orthorhombic CsAu3 (space group Pmmm) by r2SCAN meta-GGA → net magnetization 0.00 μB/atom
rhombohedral Li3PtSi (space group R3m) by DFT (PBEsol) → electrical resistivity at 300 K 12.5 uOhm cm
orthorhombic SnO2 (space group Pnma) by r2SCAN+rVV10 → static ε_r 8.9; vs experiment: SnO2 (P42/mnm): static permittivity = 9 (ceramic)
hexagonal InTe (space group P63/mmc) by r2SCAN+rVV10 → decomposition energy (negative if stable) 61 meV atom⁻¹, density of states at the Fermi level 0.31 per eV per atom
tetragonal SrBeAsH (space group P4/nmm) by r2SCAN meta-GGA → maximum n-type power factor along the best axis at 600 K (τ = 10 fs) 45.9 μW/(cm K²), doping-optimized p-type power factor along the most favorable axis at 600 K for a 10 fs scattering time 44.6 μW/(cm K²), electron conductivity effective mass m*_c (n = 10²⁰ cm⁻³, T = 600 K) 0.58 m₀, hole conductivity effective mass m*_c (p = 10²⁰ cm⁻³, T = 600 K) 0.75 m₀, complexity factor N_v*K* at an electron doping level of 10²⁰ cm⁻³ and T = 600 K 1.8
monoclinic Rb2TlH3S3 (space group Cm) by HSE06 hybrid DFT → calculated lowest direct bandgap 3.13 eV, density ρ 3.31 g/cm³
rhombohedral In2Pb4Sn (space group R-3m) by DFT-LDA → net magnetization 0.00 μB/atom
H-phase Ti2AlC by r2SCAN, for the best-conducting or the mean polarisation → energy of the lowest-lying plasmon mode for the most conducting or the mean polarization 16.83 eV
cubic Cs2SeI6 (space group Fm-3m) by r2SCAN+rVV10 → calculated Kane energy E_P of the lowest direct interband transition 2.47 eV, calculated offset of the absorption edge above E_g 0.35 eV
tetragonal CaAu2Ge2 (space group I4/mmm), compare: mixture by DFT (PBEsol) → PBEsol equilibrium volume 20.10 Å3/atom, E_f (PBEsol) -0.480 eV/atom; vs experiment: volume = 20.08 Å³/atom (diffraction)
monoclinic Ba(N3)Cl (space group P21/m) by r2SCAN+rVV10 → frequency of the lowest-lying optical mode 64 1/cm, max. Gamma-point phonon frequency (incl. LO/TO splitting) 2210 1/cm, total width Δω of the hyperbolic spectral ranges 171 1/cm, ω_min of the polar optical modes 120 1/cm
monoclinic Na2SnI4 (space group C2/m) by r2SCAN meta-GGA → formation energy from the elements -1.07 eV/atom
cubic Cs2TiCl6 (space group Fm-3m) by r2SCAN+rVV10 → net magnetization 0.00 μB/atom
triclinic S3O8 (space group P1), gap: HSE06, wavelength: 589, thickness: 500 by r2SCAN+rVV10 with independent particles and HSE06's gap, at long wavelengths → zero-frequency IPA refractive index n(0) 1.64, static birefringence Δn (IPA) 0.130
orthorhombic RbTe (space group Pbam) by r2SCAN meta-GGA → volume 40.3 Å3/atom
hexagonal CsPd4Bi5 (space group P-6m2) by r2SCAN+rVV10 → net magnetization 0.00 μB/atom